Simulation summary

Formula  Symmetry  Case  lab value  Theory  Remark  Result
TiN (titanium mononitride)  #194  under 1.5 GPa  -  HSE06  -  density of states within about 0.2 eV of the Fermi level 0.224 states/eV per atom
LiZn₂GaO₄  #121  -  -  PBEsol  -  electron effective mass 0.27 m_e
chalcopyrite AgGaSe2  I-42d  -  refractive index 2.57 (chalcopyrite)  r2SCAN50  -  onset of strong absorption (10 per μm) 4.464 eV; reflectance at 589 nm 16.04 %; refractive index at 589 nm 2.336; extinction coefficient at 589 nm 0.000; refractive index at 193 nm 2.865; extinction coefficient at 193 nm 1.076
ScGaAl₂N₄  #12  -  -  SevenNet-0 (machine-learned potential)  without LO-TO splitting  highest zone-center phonon 775 cm-1
Mo₂RhCu₅  #38  fixed Mo₂RhCo₅ cell  -  r²SCAN  -  density of states within about 0.2 eV of the Fermi level 0.637 states/eV per atom
PtS  F-43m  -  PtS (P42/mmc): volume 18.36 Å³/atom (diffraction)  LDA  -  volume 19 Å³/atom
delafossite silver gallium oxide  #166  -  -  PBEsol  -  elastic constant C33 438.4 GPa; elastic constant C44 16.31 GPa; Poisson's ratio (Hill average) 0.357
C₁₂H₁₂Se₄  #12  under 4.5 GPa  -  HSEsol  -  theoretical smallest direct gap 2.051 eV
ordered Cd₀.₇₅Hg₀.₂₅S  #221  -  -  MS-PBEl  -  density of states within about 0.2 eV of the Fermi level 0.128 states/eV per atom
Cs₂LiNF₆  #225  under 3 GPa  -  r2SCANh  -  theoretical band gap 3.9 eV
alpha-zinc pyrovanadate  -  under 4.5 GPa  -  M06-SX  -  theoretical band gap 4.0 eV
Ba₂Mg₄CoPt  #6  -  -  r²SCAN  -  volume 27 Å³/atom
InFeB₂O₆  #148  UUD spin structure  -  HSE06  -  largest spin moment on one atom 4.284 μB; energy relative to the parallel start -5.187 meV per Fe atom
TaIrNi₂  #123  fixed TaCoNi₂ cell  -  r²SCAN  -  elastic constant C13 292.4 GPa; elastic constant C33 549.9 GPa; elastic constant C44 214.3 GPa; largest spin moment on one atom 0.000 μB; Poisson's ratio (Hill average) 0.311; longitudinal speed of sound in a polycrystal 6.160 km/s
PbZrO₃ (PZO)  #11  [010] axis strained uniaxially by +2.4%  -  r²SCAN  -  hole mass (harmonic mean over directions) 1.005 m_e; energy relative to the unstrained cell 3.033 meV/atom; uniaxial stress, positive in tension 3.001 GPa
C₆H₅NO₂  #2  under 0.5 GPa  -  r2SCAN+D3(BJ)  -  theoretical band gap 3.5 eV